DFT results

Sc2C (space group I41/amd); HSE12s (remark: doubtful); calculated lowest direct band-gap energy E_dir: 0.685 eV
rock-salt GaTe (space group Fm-3m), +1.5% biaxial strain in the (001) plane; PBEsol; mean density of states in a window of roughly ±0.2 eV centred on E_F: 0.407 states/eV per atom; average Fermi velocity: 11.13 10⁵ m/s; E(ε) − E(0): 3.260 meV/atom; average in-plane stress (tensile positive): 1.598 GPa
Ga2 Ru1 (space group Fddd, no. 70), P = 4.5 GPa; PBEsol+DMFT; max. long-lived d moment (PM state): 0.035 μB; maximum instantaneous local moment of a d shell: 1.451 μB
O3 Pd1 Sr1 (space group C2/m, no. 12), (010) in-plane biaxial strain of +1%; r2SCAN; E(ε) − E(0): 1.905 meV/atom; average in-plane stress (tensile positive): 2.217 GPa
face-centered cubic elemental ruthenium; LAK; average volume per atom: 14.1 Å³/atom [experiment: Ru (P63/mmc): volume 13.55 Å³/atom (diffraction)]
Cd2 Mg1 O3 (space group P-3m1, no. 164); PBEsol; lowest q = 0 optical phonon frequency ν_opt (minus sign if imaginary): 94.24 1/cm; κ_l,avg (300 K): 5.561 W/(m·K); basal-plane (⊥ c) lattice thermal conductivity at T = 300 K: 5.775 W/(m·K); phonon thermal conductivity along the c-axis at 300 K: 5.135 W/(m·K); direction-averaged lattice contribution to the thermal conductivity at 300 K with every element isotopically pure: 5.645 W/(m·K)
FeSi-type PdGa; TM; mean density of states in a window of roughly ±0.2 eV centred on E_F: 0.273 states/eV per atom
Al1 Be1 Ga1 Te4 (space group I-4, no. 82); PBEsol+D3(BJ)-ATM+SOC; calculated lowest direct band-gap energy E_dir: 0.922 eV
Pb3S2BrCl (space group Cm); r2SCAN; effective mass of electrons: 0.34 m_e
Co1 In1 Mo1 Rh5 (space group Pmmm, no. 47); HSEsol; mean density of states in a window of roughly ±0.2 eV centred on E_F: 0.462 states/eV per atom; near-E_F spin polarization: 12.07 %; largest local magnetic moment (spin contribution): 2.248 μB
Cl6 Cs1 Cu1 Pd1 Rb1 (space group I-4m2, no. 119); WC (remark: doubtful: it includes the strain energy of another functional's geometry); ΔH_mix relative to Cs2PdCuCl6 (I4/mmm) and Rb2PdCuCl6 (I4/mmm): 2.413 meV/atom
Mg2Cd2Se3Te (space group Pm); PET-OMat-S (machine-learned potential); average volume per atom: 30.0 Å³/atom